strontium titanate (SrTiO3) (space group R-3, rhombohedral), under biaxial strain of +1.5% in the (10-10) plane
functional: PBEsol
remark: without LO-TO splitting
maximum zone-center phonon frequency (no LO-TO splitting): 681 cm-1
lab value: unstrained SrTiO3 (cubic perovskite, Pm-3m): highest zone-centre phonon 546 cm⁻¹ (earlier experimental reports)

ordered In0.25Ga0.75P (space group P3m1, trigonal), under biaxial strain of -2.4% in the (10-10) plane
functional: PBEsol
remark: without LO-TO splitting
maximum zone-center phonon frequency (no LO-TO splitting): 396 cm-1

Hf2ZrTaSi2 (space group Fmm2)
functional: r²SCAN
DOS within ~0.2 eV of EF: 0.397 states/eV per atom
orientationally averaged unscreened plasma frequency: 3.449 eV
⟨ρλ⟩ (orientational average): 20.11 10⁻¹⁶ Ω m²

ordered PbS0.6Se0.4 (space group Immm, orthorhombic)
functional: MACE-MPA-0 (machine-learned potential)
remark: without LO-TO splitting
maximum zone-center phonon frequency (no LO-TO splitting): 235 cm-1

Nb2GaC MAX phase (space group P63/mmc), +0.8% biaxial strain in the (10-10) plane
functional: r²SCAN
mean atomic volume: 14.6 Å³ per atom

TiHfV2N4 (space group P3m1, trigonal)
functional: PBEsol
bulk modulus: 241 GPa

TiNiGe (space group P-6m2)
functional: MS-B86bl
mean atomic volume: 13.7 Å³ per atom

Cs4Sn4Br5Cl7 (space group Pm, monoclinic)
functional: r2SCAN+D3(BJ)
remark: doubtful: it includes the strain energy of another functional's geometry
ΔHf: -1.63 eV per atom

BaAgC2 (space group P4/mmm, tetragonal)
functional: PBEsol+D3(BJ)
DOS within ~0.2 eV of EF: 0.959 states/eV per atom

BaMg3O4 (space group Cmmm, orthorhombic)
functional: DD-r2SCANH
theoretical direct gap Eg,dir: 5.103 eV

Zr4GaSi (space group I422, tetragonal)
functional: MACE-MPA-0 (machine-learned potential)
ΔHf: -0.62 eV per atom

Zr2TiVN4 (space group P3m1, trigonal)
functional: vdW-DF3-opt2
mean atomic volume: 10.5 Å³ per atom